Computed values

r2SCAN meta-GGA predicts that BaSm<sub>2</sub>ZnO<sub>5</sub> (space group Pnma) has a mean atomic volume of 15 Å³ per atom. Experimentally, BaSm2ZnO5 (Pnma) has a volume of 14.59 Å³/atom (diffraction).

r2SCAN0 predicts that tolbachite (copper(II) chloride) has a calculated minimum vertical gap between the valence and conduction bands of 4.35 eV.